{"compound": "La2SbO2", "space_group": "I4/mmm", "observed": "La2SbO2 (anti-ThCr2Si2 type tetragonal, I4/mmm): band gap 0.17 eV (film, optical absorption)", "method": "OFR2", "calculated band-gap energy [eV]": 0.00}
{"compound": "anatase HfO2", "space_group": "I41/amd", "system": "(110) surface, 4.2 Å film", "observed": "bulk HfO2 (phase not stated): band gap 5.9 eV", "method": "HSE06@PBE", "calculated band-gap energy [eV]": 4.50}
{"compound": "CaAl4", "space_group": "I4/mmm", "system": "(100) face, 10.7 Å thick layer", "method": "r2SCAN+D4", "calculated band-gap energy [eV]": 0.00}
{"compound": "Ca2Cu4SiGe", "space_group": "P-3m1", "system": "(10-10) face, 10.6 Å thick layer", "method": "PBEsol+D3", "calculated band-gap energy [eV]": 0.00}
{"compound": "CeCu2Si2", "space_group": "I4/mmm", "observed": "band gap 0 eV (a metal, no gap)", "method": "DFT (LDA)", "calculated band-gap energy [eV]": 0.00}
{"compound": "Nb2Mo2O11", "space_group": "R-3m", "method": "DFT-PBEsol", "calculated band-gap energy [eV]": 2.15}
{"compound": "MnFe2Ni3", "space_group": "Amm2", "system": "(010) face, 3.4 Å thick layer", "method": "hybrid DFT (HSE06)", "calculated band-gap energy [eV]": 0.00}
{"compound": "Sc3Pd2Ni", "space_group": "P-3m1", "system": "(10-10) face, 7.9 Å thick layer", "method": "hybrid DFT (HSE06)", "calculated band-gap energy [eV]": 0.00}
{"compound": "orthorhombic copper germanate", "observed": "optical gap 3.5 eV (roughly, at an unstated temperature, from the absorption edge)", "method": "LDA+U", "remark": "not the ground state", "calculated band-gap energy [eV]": 0.83}
{"compound": "Sr3Cd4La", "space_group": "P4/mmm", "method": "vdW-DF-cx", "calculated band-gap energy [eV]": 0.00}
{"compound": "Y2Pd2Au", "space_group": "P4/mbm", "method": "DFT (r2SCAN)", "calculated band-gap energy [eV]": 0.00}
{"compound": "Pt", "space_group": "Fm-3m", "observed": "band gap 0 eV (a metal, no gap)", "method": "WC", "calculated band-gap energy [eV]": 0.00}
{"compound": "Sc2Hf2Ir3", "space_group": "C2/m", "method": "rMS-RPBEl", "calculated band-gap energy [eV]": 0.00}
{"compound": "germania", "space_group": "C2/m", "system": "(110) face, 11.3 Å thick layer", "observed": "bulk GeO2 (rutile, P42/mnm): band gap 4.68 eV (10 K, optical absorption)", "method": "r2SCAN+rVV10", "calculated band-gap energy [eV]": 2.32}
{"compound": "MgIn3Sn2", "space_group": "Cmmm", "method": "hybrid DFT (HSE06)", "calculated band-gap energy [eV]": 0.00}
{"compound": "CrZrCN", "space_group": "R3m", "system": "(11-20) face, 6.3 Å thick layer", "method": "hybrid DFT (HSE06)", "remark": "not the ground state", "calculated band-gap energy [eV]": 0.00}